First-principles data

r2SCAN gives Ag2AuCrS4 [Pbam] an average volume per atom of 20 Å³/atom.
r²SCAN+rVV10 predicts that CsBiSb [C2/m] has an average volume per atom of 44 Å³/atom.
r2SCAN predicts that Na4Ga3Ge3O12Br sodalite has an average volume per atom of 17 Å³/atom.
r2SCAN predicts that PuV4O12 [Pbcn] has an average volume per atom of 17 Å³/atom.
r2SCAN predicts that Be2B2O5 [C2] has an average volume per atom of 7 Å³/atom.
HSE06 gives ZnInGaGeN4 [I-4] an average volume per atom of 12 Å³/atom.
r²SCAN+U predicts that ThNpO4 [P4/mmm] has an average volume per atom of 14 Å³/atom.
r²SCAN+rVV10 predicts that Mg5Zn3Se16 [R-3] has an average volume per atom of 22 Å³/atom.
r²SCAN+rVV10 gives Li2CdBr4 [Cmmm] an average volume per atom of 24 Å³/atom.
r²SCAN+rVV10 predicts that ZrI3 [Pmmn] has an average volume per atom of 38 Å³/atom. As measured, ZrI3 (P63/mcm) has a volume of 37.78 Å³/atom (diffraction).
r²SCAN+rVV10 gives Mn4Al5Si3 [P4mm] an average volume per atom of 12 Å³/atom.
r2SCAN predicts that Mg2Ni9Zn2Ga6 [R-3m] has an average volume per atom of 13 Å³/atom.